* type-II clathrate Na3Si17: r²SCAN+D3 heat of formation 0.0 eV/atom
* NbBr5 [P-1]: PBE heat of formation -0.9 eV/atom; vs experimental value: NbBr5 (phase not stated): formation enthalpy = -134.6 kcal/mol, or -0.9728 eV/atom
* defect chalcopyrite Ga2CdS4 [I-4]: optB86b-vdW heat of formation -0.7 eV/atom
* Mo2FeRbO8 [P-3m1]: r²SCAN+D3 (remark: D3 may have made this false) heat of formation -2.1 eV/atom
* L21 GaTiNi2: BLYP heat of formation -0.5 eV/atom; vs experimental value: formation enthalpy = -170 kJ/mol (give or take 0.023, by high-temperature direct reaction calorimetry)
* orthorhombic BaBr2 [Pnma]: PBE+D3 heat of formation -2.3 eV/atom; vs experimental value: formation enthalpy = -755 kJ/mol (298 K)
* Fe2Ta [P63/mmc]: r²SCAN+rVV10 heat of formation -0.1 eV/atom; vs experimental value: formation enthalpy = -13.8 kcal/mol (298 K)
* orthorhombic Nb2Bi2SrO9: PBE heat of formation -2.3 eV/atom
* InBr3 [C2/m]: BEEF-vdW, with its ensemble's spread heat of formation -0.8 eV/atom; vs experimental value: formation enthalpy = -428.9 kJ/mol (298 K)
* rock-salt TiC: PET-OMATPES (a learned potential that was trained on r²SCAN), at its own relaxed structure and not DFT's heat of formation -1.0 eV/atom; vs experimental value: formation enthalpy = -183.4 kJ/mol (298 K)
* α-MgH2 [P42/mnm]: PBE+D3 heat of formation -0.2 eV/atom; vs experimental value: formation enthalpy = -75 kJ/mol (298 K)
* CaCl2-type CaBr2 [Pnnm]: HSE06+D3 heat of formation -2.3 eV/atom; vs experimental value: formation enthalpy = -682.8 kJ/mol